Calculations on BaHgTeSe [Cmc2₁, #36] with hybrid DFT (HSE06) yield a theoretical least direct gap of 1.40 eV.
With DFT (r2SCAN), we obtain for NbSe2 [C2/m] a theoretical band gap of 0.00 eV. When NbSe2 (P63/mmc) is measured, the band gap is 0 eV (a metal, no gap).
With rev-vdW-DF2, we obtain for TiOBr [Pmmn, #59] a density of 4.43 g/cm³, an energy above competing phases of 31 meV/atom and a states at Fermi level of 0.61 per eV per atom. As measured, it has a density of 4.24 g/cm³ (orthorhombic, X-ray diffraction).
With DFT (r2SCAN), we obtain for NaBa₄B₃P₆ [Im3̄m, #229] a formation energy of -0.81 eV/atom.